| formula | symmetry | method | remark | result | lab value |
|---|---|---|---|---|---|
| CdI2-type VI2 | - | optB88-vdW//rev-vdW-DF2 | not checked against measurements; open d shells are described poorly without a U | E_f (from solid V and I₂ gas) -0.83 eV atom⁻¹ | - |
| palladinite (PdO) | - | rev-vdW-DF2 | not checked against measurements; counts from a falsely ferromagnetic state of an element | E_f -0.56 eV atom⁻¹ | formation enthalpy -26.9 kcal/mol (298 K) |
| Mo2N | I4_1/amd | PBEsol on r2SCAN geometries | - | E_f -0.41 eV atom⁻¹ | formation enthalpy -81.9 kJ/mol (at 298 K, by combustion calorimetry) |
| CoBr2 | P-3m1 | optB88-vdW//rev-vdW-DF2 | not checked against measurements; open d shells are described poorly without a U | E_f (from solid Co and Br₂ gas) -0.59 eV atom⁻¹ | - |
| MoC | P-6m2 | optB86b-vdW on r2SCAN geometries | - | E_f (against diamond) -0.22 eV atom⁻¹ | - |
| MoBr3 | P6_3/mcm | RPBE//rev-vdW-DF2 | not checked against measurements; has imaginary modes; open d shells are described poorly without a U | E_f (from solid Mo and Br₂ gas) -0.57 eV atom⁻¹ | - |
| Hf5Al3 | P6_3/mcm | rev-vdW-DF2 | has imaginary modes | E_f -0.28 eV atom⁻¹ | - |
| Zr5Al3 | I4/mcm | RPBE//rev-vdW-DF2 | - | E_f -0.38 eV atom⁻¹ | formation enthalpy -384 kJ/mol (Knudsen effusion) |
| Cu3Al | Pmmn | optB88-vdW//rev-vdW-DF2 | - | E_f -0.18 eV atom⁻¹ | Cu3Al (phase not stated): formation enthalpy -16.8 kcal/mol (298 K) |
| AuAl2 | Fm-3m | r2SCAN+rVV10 on rescaled r2SCAN geometries | - | E_f -0.47 eV atom⁻¹ | formation enthalpy -30.2 kcal/mol (298 K) |
| Ni12P5 | I4/m | optB88-vdW//rev-vdW-DF2 | not checked against measurements; has imaginary modes | E_f (from solid Ni and black phosphorus) -0.43 eV atom⁻¹ | - |
| Rh2Al9 | P2_1/c | optB88-vdW//rev-vdW-DF2 | - | E_f -0.52 eV atom⁻¹ | - |
| anosovite-type Ta3N5 | - | optB88-vdW//rev-vdW-DF2 | not checked against measurements | E_f -1.23 eV atom⁻¹ | formation enthalpy -849.8 kJ/mol, or -1.101 eV/atom (powder, high-temperature oxide melt drop solution calorimetry) |
| TiSi | Pnma | r2SCAN meta-GGA | - | E_f -0.80 eV atom⁻¹ | TiSi (orthorhombic, Pnma): formation enthalpy -39.2 kcal/mol |
| Ta3Br7 | Cmce | rev-vdW-DF2 | not checked against measurements | E_f (from solid Ta and Br₂ gas) -1.10 eV atom⁻¹ | - |
| RuAl | Pm-3m | r2SCAN+rVV10 on rescaled r2SCAN geometries | - | E_f -0.71 eV atom⁻¹ | formation enthalpy -120 kJ/mol |